{"compound": "lead zirconate titanate 50/50 (Pb2ZrTiO6)", "space_group": "No. 123", "method": "DFT-PBE", "unit-cell edge length a [Å]": 4.101, "cell parameter along the c axis [Å]": 8.115, "density [g cm⁻³]": 7.903, "average nearest-neighbor distance [Å]": 2.163}
{"compound": "B6NP5", "space_group": "No. 8", "system": "+3% shear, axes [100] and [010]", "method": "DFT-r2SCAN", "orientationally averaged effective hole mass (harmonic average) [m0]": 0.303, "strain energy [meV/atom]": 5.816, "shearing stress [GPa]": 5.864}
{"compound": "O6Pb2RuSn", "space_group": "No. 123", "method": "DFT-r2SCAN", "spin polarization near the Fermi level [%]": -88.23}
{"compound": "AgAu5", "space_group": "No. 10", "system": "(001)-plane biaxial strain: +1.2%", "method": "DFT-PBE", "average volume per atom [Å3/atom]": 18.1}
{"compound": "Ag3Se2TaTe2", "space_group": "No. 35", "method": "DFT-PBEsol", "orientationally averaged effective hole mass (harmonic average) [m0]": 0.455, "VRH shear modulus G [GPa]": 11.90, "Young's modulus (Voigt–Reuss–Hill average) [GPa]": 30.72, "Poisson's ratio (Hill)": 0.291, "aggregate compressional wave velocity VP [km s⁻¹]": 2.512}
{"compound": "HfO8SiSn2", "space_group": "No. 47", "system": "(001)-plane biaxial strain: +1%", "method": "DFT-PBEsol", "average volume per atom [Å3/atom]": 11.4}
{"compound": "HfS3SeSn", "space_group": "No. 156", "method": "rVV10", "elastic tensor component C33 [GPa]": 38.16, "elastic tensor component C44 [GPa]": 7.90}
{"compound": "HfO2", "space_group": "Pca21", "system": "at 5 GPa", "experiment": "HfO2 (P21/c) at ambient pressure: volume 11.53 Å³/atom (diffraction)", "method": "DFT-r2SCAN", "average volume per atom [Å3/atom]": 10.8}
{"compound": "4H-SiC", "space_group": "P63mc", "system": "+0.75% biaxial strain in the (0001) plane", "method": "non-SCC DFTB (tight binding)", "lowest zone-center optical phonon frequency (negative if imaginary) [cm⁻¹]": 200.0}
{"compound": "dicalcium germanate (Ca2GeO4)", "space_group": "No. 14", "experiment": "Ca2GeO4 (Pnma): volume 14.46 Å³/atom (295 K, diffraction)", "method": "MACE-MPA-0 (machine-learned potential)", "average volume per atom [Å3/atom]": 14.9}
{"compound": "Ga2AlP3", "space_group": "P3m1", "system": "+0.5% biaxial strain in the (11-20) plane", "method": "DFT-PBE", "strain energy [meV/atom]": 0.495, "avg. in-plane stress (+ = tension) [GPa]": 0.860}
{"compound": "Ge8SiC", "space_group": "Imm2", "method": "PET-OMAD-S (machine-learned potential)", "formation energy [eV per atom]": 0.24}
{"compound": "Ag3AsSe3", "space_group": "R3c", "method": "DFT-PBEsol", "calculated bandgap [eV]": 0.41}
{"compound": "CoFe2Ni", "space_group": "No. 47", "method": "DFT-PBE", "mean density of states in a window of roughly ±0.2 eV centred on EF [states/eV per atom]": 1.042, "mean Fermi velocity ⟨vF⟩ [10⁵ m/s]": 2.920, "spin polarization near the Fermi level [%]": -41.18, "maximum spin magnetic moment on a single atom [μ_B]": 2.529}
{"compound": "ScBP2", "space_group": "Amm2", "system": "on the lattice of ScBAs2", "method": "DFT-PBEsol", "mean density of states in a window of roughly ±0.4 eV centred on EF [states/eV per atom]": 0.264}
{"compound": "MoSi4Zr", "space_group": "No. 3", "method": "SevenNet-l3i5 (machine-learned potential)", "lowest zone-center optical phonon frequency (negative if imaginary) [cm⁻¹]": 86.33}